* F2 O2 Rb1 W1 (P4/mmm, tetragonal): r2SCAN+rVV10 (remark: the magnetic order is undecided) magnetization M 0.14 μ_B/atom
* BiHg2BeF7 (P-1): HSE06 hybrid DFT optical permittivity ε_opt 2.90, frequency of the lowest-lying optic mode at the zone centre 25 cm⁻¹, highest Γ-point phonon frequency including LO–TO splitting 859 cm⁻¹
* KZnAlN2 (P3m1): r2SCAN meta-GGA magnetization M 0.00 μ_B/atom
* Ag1 S2 Sc1 (P3̄m1, trigonal): HSE06 hybrid DFT theoretical smallest valence-to-conduction band separation at the same k-point 2.27 eV
* CaIn4Sn3 (P4/mmm), wavelength: 532, thickness: 10: DFT (PBE) smallest principal plasma frequency ħω_p 6.25 eV, optical reflectance for 532 nm light 83 %, Q_LSP (−ε′/ε″) at 532 nm 1.81, CIELAB lightness 93, redness (a*) 0.00, b* 1
* Br1 I1 Sn1 (Pnma, orthorhombic): r2SCAN meta-GGA conduction-band effective mass 0.49 m_0
* B1 YP: phonons alone in PBEsol, at 300 K electron λ_mfp(300 K) 29.4 nm
* Cs2 O1 (P3̄m1, trigonal): r2SCAN, of the electrons alone, at long wavelengths n_max − n_min 0.087, real part of the refractive index 2.022
* orthorhombic Ba2SiO4 (Pnma): r2SCAN meta-GGA ΔE_f -3.26 eV per atom; vs experiment: formation enthalpy = -2272.3 kJ/mol, or -3.3644 eV/atom (orthorhombic, 298 K)
* Cl4 Hf1 Ti1 (Pmn2₁, orthorhombic): HSE06 hybrid DFT theoretical energy band gap 1.07 eV
* Al1 Ge2 Ho2 (P4/mbm, tetragonal): DFT (PBEsol) mean linear thermal expansion coefficient at 300 K (full QHA, PBEsol) 15.7 10⁻⁶/K, magnitude ratio of negative to positive mode contributions to the CTE at 300 K (PBEsol) 0.0 %
* C2 Cr1 La1 (Pnma, orthorhombic): r2SCAN meta-GGA cell volume per atom 14.5 Å³/atom
* perite PbBiO₂Cl: r2SCAN meta-GGA mass density 8.14 g/cc, E_compound − E_competing phases -68 meV per atom, cohesion energy 3.85 eV per atom; vs experiment: density = 8.16 g/cm³ (perite)
* half-Heusler MgCuSb: r2SCAN meta-GGA cell volume per atom 19.8 Å³/atom; vs experiment: volume = 19.55 Å³/atom (diffraction)
* K1 Li2 P2 Th1 (R3̄m, rhombohedral): r2SCAN meta-GGA mass density 3.82 g/cc, E_compound − E_competing phases 47 meV per atom, cohesion energy 3.76 eV per atom, density of states at the Fermi energy 0.38 per eV per atom
* Bi1 Li3 Te3 (R3c, rhombohedral): r2SCAN+rVV10 magnetization M 0.00 μ_B/atom
* Na2 O10 Te2 U1 (C2/m, monoclinic): r2SCAN meta-GGA optical permittivity ε_opt 3.55, minimum optical vibrational frequency 69 cm⁻¹, highest Γ-point phonon frequency including LO–TO splitting 896 cm⁻¹, frequency of Na vibrating in phase with its periodic images 167 cm⁻¹
* Cu1 La1 P1 (P6₃/mmc, hexagonal): r2SCAN+rVV10 Cu EFG V_zz 4.79 10²¹ V/m², copper quadrupole asymmetry parameter 0.00, quadrupole resonance frequency ν_NQR of ⁶³Cu 12.74 MHz, ⁶³Cu quadrupole coupling constant 25.48 MHz
* N1 Pt1 Sr1 (P4/mmm, tetragonal), wavelength: 633, thickness: 10: PBE, for the best-conducting or the mean polarisation E_pl of the lowest plasmon mode (best-conducting or average polarization) 3.70 eV, photon energy at which the interband ε_2 reaches 1 for the best-conducting or the mean polarization 0.72 eV
* Be1 Ge1 Rh2 (Fm3̄m, cubic): r2SCAN meta-GGA electrical resistivity of a square nanowire 8 nm wide at 300 K (r2SCAN) 42.9 μΩ cm
* Hf3MoTc2Ge3 (Amm2): DFT (PBEsol) cell volume per atom 16.3 Å³/atom
* Ca1 Mn1 O3 (R3̄c, rhombohedral): r2SCAN meta-GGA theoretical energy band gap 1.41 eV; vs experiment: Ca1 Mn1 O3 (Pnma): band gap = 1.55 eV (onset of optical conductivity)
* B2 N1 Ni2 Sr1 (I4/mmm, tetragonal): r2SCAN meta-GGA magnetization M 0.00 μ_B/atom
* I1 Na1 Sn1 Te1 (Pmm2, orthorhombic), gap: G0W0, wavelength: 1064, thickness: 500: G0W0 from r2SCAN theoretical target G0W0 bandgap for the scissors-shifted spectrum 0.70 eV